Simulation summary

[MACE-MPA-0 (machine-learned potential)] TaV3Co4Ge4 [Pm]: incompressibility = 199 GPa
[DFT-PBEsol] SrSnS2 [R-3m] (remark: doubtful): one-third of the trace of the high-frequency dielectric tensor = 8.219, zero-frequency electronic refractive index (directional average) = 2.867
[PET-OMat-S (machine-learned potential)] FePd5 [Cmmm] (remark: without LO-TO splitting): highest Γ-point phonon frequency = 208 cm^-1
[DFT-PBEsol] PbNbF6 [Fm-3m]: Voigt–Reuss–Hill shear modulus = 13.64 GPa, VRH Young's modulus = 37.64 GPa, elastic stiffness coefficient c11 = 125.8 GPa, elastic stiffness coefficient c12 = 15.61 GPa, elastic stiffness coefficient c44 = 2.36 GPa, νH = 0.380
[DFT (r2SCAN)] ordered Ta0.1Nb0.9 [P4/mmm], under biaxial strain of +2% in the (001) plane, other dimensions fixed: average distance from each atom to its closest neighbor = 2.894 Å, minimum first-shell distance around Nb = 2.889 Å, longest Nb–neighbour distance in the first coordination sphere = 2.901 Å
[DFT-PBEsol] CuO [Cmce]: cell volume per atom = 10.1 A^3/atom [measured: CuO (C2/c): volume = 10.13 Å³/atom (diffraction)]
[optB88-vdW] hcp Cd [P63/mmc], at 1.5 GPa (remark: without LO-TO splitting): highest Γ-point phonon frequency = 143 cm^-1
[DFT-PBEsol] Sr3Sc3Ge2NbO14 [P321]: calculated direct band gap = 3.869 eV
[GFN1-xTB (tight binding)] V6C3P [R3]: elastic stiffness coefficient c44 = 59.09 GPa, νH = 0.346, polycrystalline longitudinal elastic wave velocity vl = 6.144 km/s, transverse sound velocity vt of the polycrystalline aggregate = 2.984 km/s, Debye temperature ΘD from the average sound velocity = 451.0 K
[PET-OMat-S (machine-learned potential)] Cr3Au5 [Cmmm], under biaxial strain of +3% in the (001) plane (remark: not the ground state): E(ε) − E(0) = 11.98 meV atom⁻¹, average in-plane normal stress (+ tensile, − compressive) = 3.462 GPa
[PET-MAD-S 1.6 (machine-learned potential)] Ta4AuC2As [P-6m2]: elastic stiffness coefficient c44 = 111.4 GPa, νH = 0.304, polycrystalline longitudinal elastic wave velocity vl = 4.731 km/s, transverse sound velocity vt of the polycrystalline aggregate = 2.511 km/s, Debye temperature ΘD from the average sound velocity = 342.7 K
[DFT-PBEsol] LuScTa2O8 [P2]: electron effective mass m* = 1.70 m_0